Simulation summary

With r²SCAN, we obtain for rock-salt NiO (-0.8% (110) biaxial strain) (remark: not the ground state) a net spin moment of 1.00 μB per atom.

Calculations on BiK$_{4}$O$_{5}$Sb (Amm2) with SCAN (remark: doubtful: it includes the strain energy of another functional's geometry) yield a heat of formation of -1.45 eV/atom.

With PBEsol, we obtain for B$_{2}$HfMgO$_{6}$ (R-3) a C$_{13}$ of 84.38 GPa, a C$_{33}$ of 193.9 GPa, a C$_{44}$ of 69.20 GPa, a ν$_{H}$ of 0.266, a speed of sound (longitudinal, polycrystalline) of 6.860 km s⁻¹ and a polycrystalline transverse sound velocity of 3.873 km s⁻¹.

Calculations on rock-salt NbC (Fm-3m) with revPBE yield an atomic volume of 11.4 Å^3/atom. When NbC (Fm-3m) is measured, the volume is 11.16 Å³/atom (diffraction).